First-principles data

At the PBE+D3(BJ) level, tetragonal ferrous sulfide (FeS) in P4/nmm (+0.8% biaxial strain in the (001) plane) shows a mean atomic volume of 15.7 Å³/atom. Experimentally, unstrained FeS (P4/nmm) has a volume of 16.98 Å³/atom (diffraction).
At the PET-MAD-S 1.6 (machine-learned potential) level, orthorhombic Ga<sub>4</sub>P<sub>3</sub>As in Amm2 (+1.5% uniaxial strain along [100]) shows a mean atomic volume of 21.0 Å³/atom.
According to DFT-PBEsol, orthorhombic Mn-Co-Ni compound MnCoNi<sub>2</sub> in Pmmm has a mean atomic volume of 10.7 Å³/atom.
According to DFT-PBE, tetragonal copper gallium aluminum selenide (Cu<sub>2</sub>GaAlSe<sub>4</sub>) in I-4 has a mean atomic volume of 22.4 Å³/atom.
At the MACE-MPA-0 (machine-learned potential) level, spiroffite-type Co<sub>2</sub>Te<sub>3</sub>O<sub>8</sub> shows a mean atomic volume of 15.3 Å³/atom.
According to PET-MAD-S 1.6 (machine-learned potential), monoclinic InAl<sub>7</sub>N<sub>4</sub>P<sub>4</sub> in Cm has a mean atomic volume of 15.4 Å³/atom.
At the DFT-PBEsol level, rhombohedral Ru-Ir compound RuIr in R-3m shows a mean atomic volume of 13.7 Å³/atom.
According to CHGNet 0.3.0 (machine-learned potential), NiCo2S4 in Fd-3m (+1.5% biaxial strain in the (001) plane) has a mean atomic volume of 14.6 Å³/atom.
At the DFT-PBE level, InGaAsSb in P3m1 shows a mean atomic volume of 29.8 Å³/atom.
At the DFT-PBEsol level, orthorhombic FeSeS in Pmn2<sub>1</sub> (-1.2% biaxial strain in the (100) plane) shows a mean atomic volume of 14.3 Å³/atom.
According to AM05, Ga2CS in R3m (+1% uniaxial strain along [0001]) has a mean atomic volume of 16.3 Å³/atom.
At the DFT-PBE level, CdSeO4 in Cmcm shows a mean atomic volume of 15.2 Å³/atom.
According to EAM (force field), L12 AuTi<sub>3</sub> has a mean atomic volume of 18.1 Å³/atom. In the lab, it shows a volume of 17.83 Å³/atom (diffraction).
According to MACE-MPA-0 (machine-learned potential), cubic germanium monotelluride in Fm-3m (+1.5% biaxial strain in the (001) plane) has a mean atomic volume of 27.9 Å³/atom. In experiments on unstrained GeTe (Fm-3m), the volume is 27.16 Å³/atom (diffraction).
At the DFT-PBEsol level, GaAl2N3 in P3m1 (+1% uniaxial strain along [0001]) shows a mean atomic volume of 10.8 Å³/atom.
According to DFT-PBEsol, TiWSi4 in F222 (-0.8% biaxial strain in the (001) plane) has a mean atomic volume of 13.4 Å³/atom.
At the DFT (LDA) level, cubic cobalt (Co) in Fm-3m (spins ferromagnetic) shows a mean atomic volume of 10.1 Å³/atom. Experimentally, Co (Fm-3m) has a volume of 11.13 Å³/atom (291 K, diffraction).
According to SevenNet-l3i5 (machine-learned potential), cubic Sn<sub>3</sub>SiC<sub>4</sub> in P-43m has a mean atomic volume of 14.7 Å³/atom.
At the DFT-PBEsol level, B2 TiAu shows a mean atomic volume of 16.8 Å³/atom. Experiment gives it a volume of 17.23 Å³/atom (diffraction).
At the DFT-PBE level, Pd5B in I4/mmm (+2.4% uniaxial strain along [110]) shows a mean atomic volume of 14.4 Å³/atom.
According to DFT-PBEsol, tetragonal La-Au-Ag-Al compound La<sub>2</sub>AuAgAl<sub>6</sub> in P4mm (+1% uniaxial strain along [010]) has a mean atomic volume of 20.7 Å³/atom.
At the PET-MAD-S 1.6 (machine-learned potential) level, corundum-type indium sesquioxide in R-3c shows a mean atomic volume of 12.7 Å³/atom. Experiment gives In2O3 (R-3c) a volume of 12.61 Å³/atom (diffraction).
According to DFT (LDA), tetragonal strontium titanium zirconium oxide (Sr<sub>3</sub>Ti<sub>2</sub>ZrO<sub>9</sub>) in P4/mmm has a mean atomic volume of 12.3 Å³/atom.
According to PBE+U, GdTl9S6 in I4/m has a mean atomic volume of 29.9 Å³/atom.
At the DFT-PBE level, rhombohedral KO<sub>3</sub>Br in R3m shows a mean atomic volume of 18.5 Å³/atom. As measured, it has a volume of 16.95 Å³/atom (diffraction).
According to DFT-r2SCAN, ellisite (Tl<sub>3</sub>AsS<sub>3</sub>) (at 6 GPa) has a mean atomic volume of 23.4 Å³/atom. In experiments on Tl3AsS3 (R3m) at ambient pressure, the volume is 26.41 Å³/atom (diffraction).
At the rev-vdW-DF2 level, tetragonal copper tin oxide (CuSn<sub>3</sub>O<sub>4</sub>) in P4mm (at 1.5 GPa) shows a mean atomic volume of 16.0 Å³/atom.
At the rigid-ion Morse (force field) level, cubic BST50 (BaSrTi<sub>2</sub>O<sub>6</sub>) in Fm-3m (-1% uniaxial strain along [110]) shows a mean atomic volume of 12.4 Å³/atom.
At the LAK level, wurtzite cadmium selenide shows a mean atomic volume of 30.5 Å³/atom. In the lab, it shows a volume of 28.05 Å³/atom (diffraction).
At the PET-OMAD-S (machine-learned potential) level, orthorhombic Sn<sub>6</sub>S<sub>5</sub>Se in Amm2 (at 0.5 GPa) shows a mean atomic volume of 23.1 Å³/atom.
At the PBE+D2 level, trigonal TiSiC<sub>2</sub> in P3m1 (+0.75% biaxial strain in the (0001) plane) shows a mean atomic volume of 11.8 Å³/atom.
According to rigid-ion Morse (force field), monoclinic GeSiO<sub>4</sub> in P2<sub>1</sub>/c has a mean atomic volume of 8.9 Å³/atom.